Computed values

When SnTiPbSrO6 (Pmm2, No. 25) is calculated with MACE-MPA-0 (machine-learned potential), the volume is 13.4 Å³/atom.

We ran LDA on Sr2MgWO6 (I4/m) (+1% uniaxial strain along [001], other dimensions held) and found that its mean distance to the nearest neighbour is 2.058 Å, its shortest distance from O to its first shell of neighbours is 1.914 Å and its longest distance from O to its first shell of neighbours is 2.064 Å.

When SnPdCe (F-43m, No. 216) is calculated with HSE06, the computed smallest direct gap is 0.752 eV.

We ran PBEsol on Ni2Li2CS (P4mm, No. 99) and found that its formation energy is -0.24 eV/atom.

When CuFeTa2O7 (C2) is calculated with MACE-MPA-0 (machine-learned potential) (remark: without LO-TO splitting), the highest zone-center phonon is 812 cm-1.

When mercury indium sulfide (P-42m, No. 111) is calculated with HSEsol, the computed band gap is 1.82 eV. Experimentally, HgIn2S4 (spinel, Fd-3m) has a band gap of 2.0 eV (300 K, direct, optical).

We ran LDA on SbTaF8 (P2/m, No. 10) (remark: doubtful: it includes the strain energy of another functional's geometry) and found that its formation energy is -2.93 eV/atom.

We ran optB88-vdW on PtTaSe4 (C2/c, No. 15) (+1.5% strain along the [010] axis, no transverse cell relaxation) and found that its density of states within about 0.4 eV of the Fermi level is 0.503 states/eV per atom.

We ran GW (G0W0 from PBE) on CuPt-type In0.5Ga0.5P (-3.6% (10-10) biaxial strain) and found that its computed smallest direct gap is 1.168 eV. In experiments on unstrained In0.5Ga0.5P (CuPt-ordered, R3m), the band gap is 1.85 eV (298 K, ordered alloy, smallest gap observed).

We ran PBEsol on SnHfO4 (Cmmm, No. 65) and found that its lattice constant a is 6.778 Å, its lattice constant b is 6.830 Å, its lattice constant c is 3.197 Å, its density is 8.105 g/cm³ and its mean distance to the nearest neighbour is 2.074 Å.

We ran WC on HfTi3Nb2N6 (P3m1) and found that its density of states within about 0.4 eV of the Fermi level is 0.414 states/eV per atom.

When rock-salt zirconium carbide is calculated with r2SCAN, the formation energy is -1.07 eV/atom. When it is measured, the formation enthalpy is -47.7 kcal/mol (298 K).

We ran r2SCAN on Cd2SSe (P3m1) and found that its volume is 27.1 Å³/atom.

We ran PET-MAD-S 1.6 (machine-learned potential) on PbGe5C6 (P3m1, No. 156) (remark: without LO-TO splitting) and found that its highest zone-center phonon is 758 cm-1.

We ran LDA on ordered Hf0.75Zr0.25O2 (Pmm2, No. 25) and found that its electron effective mass is 0.89 m_e.

When Pd3PbSe4 (Pmmm, No. 47) is calculated with PBE, the volume is 26.0 Å³/atom.

We ran LDA on HfLi8O6 (R-3, No. 148) and found that its computed band gap is 5.36 eV.

When Fe7PtPd6 (P4/mmm) (+1.5% biaxial strain in the (001) plane, other dimensions held) is calculated with PBEsol, the magnetic moment is 1.65 μB/atom.

When GeO (Cmc21) is calculated with GLLB-SC, the electron effective mass is 0.42 m_e.

We ran PBE on titanium orthosilicate (F-43m, No. 216) and found that its computed band gap is 4.03 eV.

When marcasite-type ruthenium diarsenide (Pnnm, No. 58) is calculated with PBE, the volume is 17.2 Å³/atom. As measured, it has a volume of 16.61 Å³/atom (diffraction).

We ran WC on AuPd2 (Cmcm, No. 63) (external pressure of 8 GPa) and found that its density of states within about 0.2 eV of the Fermi level is 1.197 states/eV per atom.

When Fe6Co (C2/m) is calculated with PET-OMat-S (machine-learned potential), the bulk modulus is 143 GPa.

When ordered W0.5Mo0.5O3 (P4cc, No. 103) is calculated with PBEsol, the formation energy is -2.08 eV/atom.

When W2NbC3 (P-3m1) is calculated with r2SCAN, the density of states at the Fermi level is 0.406 states/eV per atom.

When monoclinic rubidium molybdate (uniaxial strain ε = +0.75% along [100]) is calculated with PBEsol0, the computed smallest direct gap is 6.795 eV.

When Nb2Ti5N7 (C2/m, No. 12) is calculated with PBE, the density of states within about 0.4 eV of the Fermi level is 0.442 states/eV per atom, the shear modulus (Hill average) is 175.2 GPa and the Young's modulus (Hill average) is 436.3 GPa.

We ran PET-MAD-S 1.6+D3(BJ) (machine-learned potential) on GaIn2PAs2 (P-4m2, No. 115) and found that its shear modulus (Hill average) is 32.34 GPa, its Young's modulus (Hill average) is 82.92 GPa, its elastic constant C11 is 111.8 GPa, its elastic constant C12 is 27.37 GPa, its elastic constant C13 is 49.35 GPa and its elastic constant C33 is 94.94 GPa.

We ran PBE on Al3P2As (I-4m2) and found that its transverse speed of sound in a polycrystal is 4.070 km/s and its elastic Debye temperature is 481.7 K.

We ran WC on NiPt2Fe3 (P4/mmm, No. 123) (remark: not the ground state) and found that its density of states within about 0.2 eV of the Fermi level is 1.004 states/eV per atom, its spin polarisation near the Fermi level is -67.18 % and its largest spin moment on one atom is 2.895 μB.

We ran r2SCAN on NiNaKF4 (Fmm2, No. 42) (+2% biaxial (110) strain at constant perpendicular cell length) and found that its largest spin moment on one atom is 1.710 μB, its energy relative to the unstrained cell is 3.251 meV/atom and its mean in-plane stress, positive in tension is 2.322 GPa.

When cubic lead titanate is calculated with PBEsol, the volume is 12.1 Å³/atom. In the lab, PbTiO3 (P4mm) shows a volume of 12.62 Å³/atom (298 K, diffraction).